Computed values

Within HSE06+D3(BJ), Hf$_{4}$Se$_{7}$S (space group Pm) is found to have an E$_{f}$ of -1.57 eV atom⁻¹.
LiCuGa2Se4 (space group I-42m) was studied in DFT-HSE06, where its E$_{f}$ equals -0.83 eV atom⁻¹.
Ga$_{6}$Al$_{2}$P$_{4}$SbAs$_{3}$ (space group Cm) was studied in OFR2 (remark: doubtful: it includes the strain energy of another functional's geometry), where its E$_{f}$ equals -0.41 eV atom⁻¹.
Within DFT-HSE06, AlGaIn6N6As2 (space group Cm) (remark: doubtful: it includes the strain energy of another functional's geometry) is found to have an E$_{f}$ of -0.06 eV atom⁻¹.
HfZrTiTe$_{6}$ (space group Cm) was studied in HSE06+D3(BJ) (remark: doubtful: it includes the strain energy of another functional's geometry), where its E$_{f}$ equals -0.92 eV atom⁻¹.
Ta$_{2}$WMo$_{8}$ (space group C2/m) was studied in DFT-r2SCAN, where its E$_{f}$ equals -0.08 eV atom⁻¹.
Co$_{2}$Ni$_{7}$ (space group P$\bar{3}$1m) was studied in DFT-HSE06 (remark: doubtful: it includes the strain energy of another functional's geometry), where its E$_{f}$ equals -0.12 eV atom⁻¹.
Within BEEF-vdW, Ca$_{6}$SiGeO$_{2}$ (space group Fm$\bar{3}$m) is found to have an E$_{f}$ of -1.55 eV atom⁻¹.
Ca$_{2}$ZnCdAsP (space group Pm) was studied in DFT-HSE06, where its E$_{f}$ equals -0.79 eV atom⁻¹.
Mo$_{8}$AlCdGe$_{2}$C$_{4}$ (space group Imm2) was studied in PET-MAD-S 1.6 (machine-learned potential), where its E$_{f}$ equals -0.07 eV atom⁻¹.
Sn$_{6}$Si$_{3}$Ge (space group Imm2) was studied in DFT-PBEsol, where its E$_{f}$ equals 0.12 eV atom⁻¹.
Within MACE-MPA-0 (machine-learned potential), tetragonal Na3SbS4 (space group P-421c) is found to have an E$_{f}$ of -0.78 eV atom⁻¹.
Within r2SCAN+rVV10, Sc4FeCo3 (space group I4/mmm) (remark: doubtful: it includes the strain energy of another functional's geometry) is found to have an E$_{f}$ of -0.15 eV atom⁻¹.
Within DFT-r2SCAN, HfPd$_{6}$Zn$_{5}$ (space group Cmmm) is found to have an E$_{f}$ of -0.62 eV atom⁻¹.
Ge$_{3}$Si$_{11}$ (space group Cm) was studied in SevenNet-l3i5 (machine-learned potential), where its E$_{f}$ equals 0.01 eV atom⁻¹.
BaPtO3 (space group P63mc) was studied in SevenNet-l3i5 (machine-learned potential), where its E$_{f}$ equals -1.49 eV atom⁻¹.
Ba$_{3}$ZrRu$_{2}$O$_{9}$ (space group P6$_{3}$/mmc) was studied in r2SCAN+D3(BJ), where its E$_{f}$ equals -2.60 eV atom⁻¹.
Within DFT-r2SCAN, WAg (space group Cmme) is found to have an E$_{f}$ of 0.36 eV atom⁻¹.
Within DFT-HSE06, SnGeSTe (space group Pm) (remark: doubtful: it includes the strain energy of another functional's geometry) is found to have an E$_{f}$ of -0.21 eV atom⁻¹.
Y3IrCu2Al3 (space group P-62m) was studied in SCAN (remark: doubtful: it includes the strain energy of another functional's geometry), where its E$_{f}$ equals -0.71 eV atom⁻¹.
Ca$_{6}$Si$_{2}$NF (space group Fm$\bar{3}$m) was studied in DFT-HSE06, where its E$_{f}$ equals -1.12 eV atom⁻¹.
BeAg2SnS4 (space group I-42m) was studied in DFT-PBEsol, where its E$_{f}$ equals -0.43 eV atom⁻¹.
Within N12, CuInS$_{2}$ (space group Pnma) (remark: doubtful: it includes the strain energy of another functional's geometry) is found to have an E$_{f}$ of -0.34 eV atom⁻¹. In experiments on CuInS2 (I-42d), the formation enthalpy is -222 kJ/mol, or -0.574 eV per atom (give or take 0.034, from 902 to 1,110 K, by Knudsen-cell mass spectrometry).
Ba$_{3}$InO (space group Pm$\bar{3}$m) was studied in DFT-PBEsol, where its E$_{f}$ equals -1.28 eV atom⁻¹.